Computed values

Task: estimate the GW (G0W0@PBE) result for 2H-CuAlO2 (space group P6_3/mmc).
Answer: theoretical Eg 3.00 eV

Task: estimate the LDA result for AuInSn (space group Cm) (+3% biaxial strain in the (001) plane).
Answer: lattice parameter a 15.82 Å, unit-cell edge length b 4.751 Å, c-axis length 6.379 Å, mass per unit volume 10.00 g/cc, mean NN distance 2.817 Å and smallest first-neighbour distance of gold 2.790 Å

Q: What does PBEsol give for CaMgMn2Bi4 (space group Pmm2)?
A: The largest local spin magnetic moment μ_spin is 3.527 μB.

Task: estimate the vdW-DF-cx result for MgLu2Ta (space group Fm-3m).
Answer: atomic volume 22.3 A^3/atom

Q: What does PBEsol give for Sc2InGaO6 (space group R3) (-1% uniaxial strain along [0001])?
A: The lattice parameter a is 5.276 Å, the c-axis length is 14.02 Å, the mass per unit volume is 5.461 g/cc, the mean NN distance is 2.013 Å, the smallest first-neighbour distance of oxygen is 1.957 Å and the distance from oxygen to the furthest atom in its first coordination sphere is 2.263 Å.

Q: What does r2SCAN give for SnSi2Ge3 (space group I-4m2)?
A: The me* is 0.08 m_e.

Q: What does r2SCAN give for NaHF2 (space group R-3m) (-2.4% uniaxial strain along [0001])?
A: The elastic strain energy is 1.454 meV per atom and the uniaxial tensile stress (negative in compression) is -1.901 GPa.

Task: estimate the SevenNet-0+D3(BJ) (machine-learned potential) result for Mg3Sb2 (space group P-3m1) (-3% biaxial strain in the (10-10) plane).
Answer: elastic strain energy 8.596 meV per atom and mean in-plane stress σ∥ (positive = tensile) -1.857 GPa

Task: estimate the PBEsol result for B1 YS (at 1 GPa).
Answer: atomic volume 20.1 A^3/atom
Measurements on YS (Fm-3m) at ambient pressure find a volume of 20.65 Å³/atom (diffraction).

Task: estimate the PBE+D3(BJ) result for ZrSn4S10 (space group P-3m1) (-1.6% biaxial strain in the (0001) plane).
Answer: elastic strain energy 5.748 meV per atom and mean in-plane stress σ∥ (positive = tensile) -2.586 GPa

Task: estimate the LDA result for Li2PbTeO6 (space group R3) (remark: doubtful).
Answer: mh* (harmonic average over directions) 2.002 m_e

Task: estimate the HSE06@PBE result for CaMgF4 (space group Cmc2_1) (at 8 GPa).
Answer: theoretical Eg 9.32 eV